Simulation summary

formula, space group, case, functional, remark, result, experiment
Ge5Si3Sn2, R3m, -, RPBE, -, density of electronic states g(E) within roughly 0.2 eV on either side of the Fermi level 0.046 states/eV per atom, -
Mn2PdZn, P4/mmm, -, LDA (VWN), not the ground state, density of electronic states g(E) within roughly 0.2 eV on either side of the Fermi level 0.669 states/eV per atom; average Fermi velocity 4.076 10⁵ m/s; spin polarization around the Fermi energy -39.61 %; maximum local spin moment 3.540 Bohr magnetons, -
CoGePtSi, Pmn21, -, DFT (LDA), -, density of electronic states g(E) within roughly 0.2 eV on either side of the Fermi level 0.212 states/eV per atom, -
Heusler LiAg2In, Fm-3m, -, DFT (LDA), -, density of electronic states g(E) within roughly 0.2 eV on either side of the Fermi level 0.261 states/eV per atom; average Fermi velocity 12.98 10⁵ m/s, -
FeCoPtNi, Pmmm, -, DFT (LDA), -, density of electronic states g(E) within roughly 0.2 eV on either side of the Fermi level 0.794 states/eV per atom; average Fermi velocity 3.485 10⁵ m/s; spin polarization around the Fermi energy -33.73 %; maximum local spin moment 2.737 Bohr magnetons, -
rock-salt lanthanum monosulfide, -, "under biaxial strain of +2% in the (001) plane, other dimensions fixed", DFT-PBE, -, density of electronic states g(E) within roughly 0.2 eV on either side of the Fermi level 0.623 states/eV per atom; average Fermi velocity 6.434 10⁵ m/s; strain energy 12.57 meV atom⁻¹; ⟨σ_∥⟩ (tension positive) 3.811 GPa, -
In2NPSr4, Amm2, -, r²SCAN+D3(BJ), "doubtful: the average over energy may be far from the value at the Fermi level itself, and can even change the other way", density of electronic states g(E) within roughly 0.2 eV on either side of the Fermi level 0.453 states/eV per atom, -
CNTi2, Pmm2, under biaxial strain of +2.4% in the (100) plane, DFT-r2SCAN, -, density of electronic states g(E) within roughly 0.2 eV on either side of the Fermi level 0.635 states/eV per atom; average Fermi velocity 2.406 10⁵ m/s; strain energy 18.71 meV atom⁻¹; ⟨σ_∥⟩ (tension positive) 11.70 GPa, -
N3NbTiZr, Imm2, under biaxial strain of -0.8% in the (001) plane, RPBE, -, density of electronic states g(E) within roughly 0.2 eV on either side of the Fermi level 0.404 states/eV per atom; strain energy 1.967 meV atom⁻¹; ⟨σ_∥⟩ (tension positive) -3.961 GPa, -
Nb2S3Te, P3m1, -, rev-vdW-DF2, -, density of electronic states g(E) within roughly 0.2 eV on either side of the Fermi level 0.997 states/eV per atom, -
Ge2LaPd2, I4/mmm, under 4 GPa pressure, DFT (LDA), -, density of electronic states g(E) within roughly 0.2 eV on either side of the Fermi level 0.565 states/eV per atom, -
LaNiSi, I41md, -, DFT-PBE, -, density of electronic states g(E) within roughly 0.2 eV on either side of the Fermi level 0.746 states/eV per atom, -
As4Mo2TaW, Pmm2, -, vdW-DF-cx, -, density of electronic states g(E) within roughly 0.2 eV on either side of the Fermi level 0.522 states/eV per atom, -
copper gallium selenide (CuGaSe2), P4/mmm, uniaxial [001] strain of +1.5%, DFT-PBE, -, density of electronic states g(E) within roughly 0.2 eV on either side of the Fermi level 0.409 states/eV per atom; average Fermi velocity 7.434 10⁵ m/s, -
CoNi, Pm-3m, -, LDA (VWN), -, density of electronic states g(E) within roughly 0.2 eV on either side of the Fermi level 1.834 states/eV per atom; average Fermi velocity 2.113 10⁵ m/s; spin polarization around the Fermi energy -78.67 %; maximum local spin moment 1.629 Bohr magnetons, "CoNi (alloy, Fm-3m): ordered moment = 1.8 μB (for Co, neutron diffuse scattering)"
NbTi9, P-6m2, uniaxial [0001] strain of -1.5%, DFT-r2SCAN, -, density of electronic states g(E) within roughly 0.2 eV on either side of the Fermi level 1.087 states/eV per atom; strain energy 2.520 meV atom⁻¹; longitudinal stress in uniaxial tension (+) or compression (−) -2.636 GPa, -
Si2TaTi, P-6m2, "under uniaxial strain of +2.4% in the [001] direction, other dimensions fixed", revPBE, -, density of electronic states g(E) within roughly 0.2 eV on either side of the Fermi level 0.465 states/eV per atom; average Fermi velocity 6.073 10⁵ m/s, -
N2NbTa, Pmma, uniaxial [010] strain of -0.5%, DFT-r2SCAN, -, density of electronic states g(E) within roughly 0.2 eV on either side of the Fermi level 0.161 states/eV per atom; strain energy 0.310 meV atom⁻¹; longitudinal stress in uniaxial tension (+) or compression (−) -2.677 GPa, -
RuNi, Pm-3m, -, WC, -, density of electronic states g(E) within roughly 0.2 eV on either side of the Fermi level 1.216 states/eV per atom; average Fermi velocity 3.969 10⁵ m/s, -
CdN2Si, P-6m2, -, DFT-PBE, -, density of electronic states g(E) within roughly 0.2 eV on either side of the Fermi level 0.449 states/eV per atom; average Fermi velocity 4.033 10⁵ m/s, -
PtNiTe2, R3m, -, AM05, -, density of electronic states g(E) within roughly 0.2 eV on either side of the Fermi level 0.503 states/eV per atom; average Fermi velocity 6.954 10⁵ m/s, -
Cs2AgBiCl6, P4/mmm, at 6 GPa, DFT-r2SCAN, -, density of electronic states g(E) within roughly 0.2 eV on either side of the Fermi level 0.101 states/eV per atom, -
Ag3Cu3Sn2, Pm, -, DFT-PBE, -, density of electronic states g(E) within roughly 0.2 eV on either side of the Fermi level 0.252 states/eV per atom, -
AuCuIn2Sn4, P-3m1, -, DFT-r2SCAN, -, density of electronic states g(E) within roughly 0.2 eV on either side of the Fermi level 0.341 states/eV per atom, -
N5NbTi3Zr, I4mm, under biaxial strain of +1.5% in the (001) plane, DFT-PBE, -, density of electronic states g(E) within roughly 0.2 eV on either side of the Fermi level 0.450 states/eV per atom; strain energy 8.682 meV atom⁻¹; ⟨σ_∥⟩ (tension positive) 8.710 GPa, -
Ag3Au3Sn2, P-6m2, -, DFT (LDA), -, density of electronic states g(E) within roughly 0.2 eV on either side of the Fermi level 0.287 states/eV per atom, -
Nb2CGe, P63/mmc, on the lattice of Nb2CSn, DFT-PBEsol, -, density of electronic states g(E) within roughly 0.2 eV on either side of the Fermi level 0.466 states/eV per atom, -
gallium(III) nitride (GaN), P-6m2, -, AM05, -, density of electronic states g(E) within roughly 0.2 eV on either side of the Fermi level 0.260 states/eV per atom; average Fermi velocity 5.044 10⁵ m/s; total energy per atom referenced to the wurtzite (B4) structure 930.4 meV atom⁻¹, -
VMnB4, Pmmm, -, DFT (LDA), -, density of electronic states g(E) within roughly 0.2 eV on either side of the Fermi level 0.436 states/eV per atom; spin polarization around the Fermi energy 2.56 %; maximum local spin moment 1.469 Bohr magnetons, -
Nb4AsP3, Pmm2, -, r²SCAN+rVV10, doubtful, density of electronic states g(E) within roughly 0.2 eV on either side of the Fermi level 0.108 states/eV per atom, -
IrNiPt2Si4, Pm, uniaxial [001] strain of +1.5%, DFT (LDA), -, density of electronic states g(E) within roughly 0.2 eV on either side of the Fermi level 0.259 states/eV per atom, -
Ni2OSe, R-3m, -, DFT-PBEsol, -, density of electronic states g(E) within roughly 0.2 eV on either side of the Fermi level 0.755 states/eV per atom; average Fermi velocity 2.991 10⁵ m/s, -